Computed values

r2SCAN+D3(BJ) run on Al2NP [P-4m2, #115], Pm site ordering, fraction of unlike pairs = 67% finished: atomic volume = 14.6 Å^3/atom
rev-vdW-DF2 run on CdPbAsCl [P3m1, #156], P = 1.5 GPa finished: atomic volume = 26.1 Å^3/atom
r²SCAN run on Na3As [Fm-3m, #225] finished: atomic volume = 22.2 Å^3/atom [measured: Na3As (P63/mmc): volume 25.17 Å³/atom (diffraction)]
GGA-PBE run on L12 Pt3Mn [Pm-3m, #221] finished: atomic volume = 15.1 Å^3/atom [measured: volume 14.80 Å³/atom (diffraction)]
GGA-PBE run on Y2AgGa [P4/mmm, #123], P = 6 GPa finished: atomic volume = 21.8 Å^3/atom
GGA-PBEsol run on LaGdB12 [Fm-3m], +2% uniaxial strain along [110] finished: atomic volume = 10.0 Å^3/atom
PET-OMat-S+D3(BJ) (machine-learned potential) run on WMoTe4 [Cm], at 4 GPa finished: atomic volume = 22.8 Å^3/atom
GGA-PBEsol run on Zr4TaC5 [I4/mmm], +1.6% uniaxial strain along [100] finished: atomic volume = 12.5 Å^3/atom